| Compound | Space group | Case | Functional | Remark | Result | expt. |
|---|---|---|---|---|---|---|
| CuIn₂Se₄ | I-4 | - | r2SCAN+rVV10, for the best-conducting or the mean polarisation | - | energy of the lowest plasmon for the best-conducting or the mean polarisation 1.24 eV | - |
| YTiNbO₆ | P2₁/m | - | r2SCAN | - | volume 11.7 Å³/atom | - |
| yttrium iodide | R-3 | - | r2SCAN+D4 | - | formation energy -1.64 eV/atom | formation enthalpy -598 kJ/mol, or -1.55 eV/atom (298 K) |
| Ta₆IrSi | Pm-3 | - | r2SCAN | - | volume 16.8 Å³/atom | - |
| K₄CdBi₂ | R-3m | temperature: 300 | Boltzmann equation in PET-MAD, on a structure that the potential relaxed and DFT didn't | - | share of the lattice thermal conductivity that is tunnelling between modes at 300 K by the Boltzmann equation in a learned potential 9 %; share of the heat-carrying phonons' scattering that is by four-phonon collisions at 300 K by the Boltzmann equation in a learned potential 13 %; free path beyond which half of the heat is carried at 300 K by the Boltzmann equation in a learned potential 14.9 nm | - |
| Mn₂ThSe₄ | I422 | - | r2SCAN | - | density 6.47 g/cm³; energy above competing phases 143 meV/atom; cohesive energy 4.48 eV/atom | - |
| Pt₅HgAs | P4/mmm | - | r2SCAN+rVV10 | - | volume 16.4 Å³/atom | - |
| Ba2Ga2H9F | R3 | - | PBE | - | magnetic moment 0.00 μB/atom | - |
| Y2Ru2I | R-3m | - | r2SCAN | - | formation energy -0.66 eV/atom | - |
| CsYZnSe₃ | Cmcm | - | HSE06 | - | theoretical least direct gap 3.13 eV; density 4.70 g/cm³; energy above competing phases -32 meV/atom | band gap 2.29 eV (orthorhombic, single crystal, (001) face), density 4.864 g/cm³ (orthorhombic, single crystal, 153 K, X-ray density) |
| In₃AsTe₃ | R3m | temperature: 300, bands: hse06, doping: 19 | Boltzmann transport at a constant relaxation time (r2SCAN's bands fitted to HSE06's, with spin-orbit coupling) | - | Seebeck coefficient with 10¹⁹ holes per cm³ at 300 K from the bands alone 339 μV/K; conductivity mass with 10¹⁹ holes per cm³ at 300 K 0.84 mₑ; complexity factor with 10¹⁹ holes per cm³ at 300 K 2.1; peak power factor with holes at 300 K for 10 fs 8.3 μW/(cm K²); peak power factor with holes at 300 K for 10 fs along the best axis 9.3 μW/(cm K²); ratio of the best axis's peak power factor with holes at 300 K to the worst axis's at that doping 1.2 | - |
| elpasolite-type K2NaGaF6 | Fm-3m | - | r2SCAN | - | electronic permittivity 2.00; lowest optical vibration at Γ 25 cm⁻¹; highest vibration at Γ, with the longitudinal shift 560 cm⁻¹; mean frequency of the polar vibrations 133 cm⁻¹ | - |
| TlHgBr₃ | Pnma | - | r2SCAN+rVV10 | - | magnetic moment 0.00 μB/atom | - |
| PbGeS₃ | P2₁ | - | r2SCAN+rVV10 | - | volume 24.9 Å³/atom | - |
| Ti₄CNF₄ | P2/m | - | r2SCAN+rVV10, for the best-conducting or the mean polarisation | - | energy of the lowest plasmon for the best-conducting or the mean polarisation 3.42 eV | - |
| Tl₄TiS₄ | P-1 | - | r2SCAN+rVV10 | - | change of the mean refractive index with pressure 103.41 10⁻³ per GPa; largest stress-optic coefficient 89.79 per TPa; largest acousto-optic figure of merit for longitudinal sound 523 10⁻¹⁵ s³/kg; largest Brillouin figure n⁷p²/ρv 4980.9 10⁻⁹ m² s/kg | - |
| ArAs₂ | P6₃/mmc | - | r2SCAN+rVV10 | - | density 3.54 g/cm³; energy above competing phases 25 meV/atom; cohesive energy 2.05 eV/atom | - |
| SrRuPbH₆ | F-43m | - | r2SCAN | - | theoretical band gap 1.77 eV | - |
| BiSbS₃ | P2₁/m | - | PBEsol | - | electronic permittivity 13.64; lowest optical vibration at Γ 40 cm⁻¹; highest vibration at Γ, with the longitudinal shift 318 cm⁻¹; mean frequency of the polar vibrations 74 cm⁻¹ | - |
| OsSiS | Pmn21 | - | r2SCAN, on the structure from PBEsol | - | electronic permittivity in r2SCAN 15.81 | - |
| K₂NaNbO₄ | Amm2 | - | r2SCAN | - | density 3.13 g/cm³; cohesive energy 4.78 eV/atom | - |
| lithium thiocyanate | Pmmn | - | r2SCAN+rVV10 | - | lowest optical vibration 74 cm⁻¹; highest vibration at Γ, with the longitudinal shift 2151 cm⁻¹; total width of the hyperbolic ranges 254 cm⁻¹; lowest polar vibration 143 cm⁻¹ | - |
| CsInO2 | I-42d | - | r2SCAN | - | volume 21.0 Å³/atom | - |
| β-MgAgSb | P4/nmm | - | r2SCAN | - | mean absorption of a small sphere in water from 700 to 1350 nm 1.9 μm² per μm³; mean absorption of a small sphere in water from 400 to 700 nm 6.1 μm² per μm³ | - |
| KCu4P2 | Cmmm | - | r2SCAN | - | magnetic moment 0.00 μB/atom | - |
| In₂Pb₄Sn | R-3m | - | r2SCAN+rVV10 | - | magnetic moment 0.00 μB/atom | - |
| Zr3Nb2Ge3B | Cmcm | - | r2SCAN | - | density 7.53 g/cm³; energy above competing phases 114 meV/atom; cohesive energy 6.07 eV/atom; states at Fermi level 0.37 per eV per atom | - |
| potassium monophosphide | P2₁2₁2₁ | - | Boltzmann equation in r2SCAN+rVV10 | - | mean lattice thermal conductivity at 300 K by the Boltzmann equation in r2SCAN 1.16 W/(m K) | - |
| CdGeSb₂Br₄ | P3m1 | - | a calculation of effective masses (r2SCAN on HSE06+D3's structure, without spin-orbit coupling) | or more | hole mass in the heaviest direction 50 mₑ | - |
| NaSbF6 | P312 | - | r2SCAN, for one domain at 0 K | - | size of the longitudinal piezoelectric coefficient d along c 0.0 pC/N | - |
| Hf₃Ni₂Ge₃ | Cmcm | - | r2SCAN+rVV10 | - | magnetic moment 0.00 μB/atom | - |
| potassium thioantimonate | R3c | - | r2SCAN | - | volume 29.3 Å³/atom | K3SbS4 (Cmc21): volume 29.12 Å³/atom (diffraction) |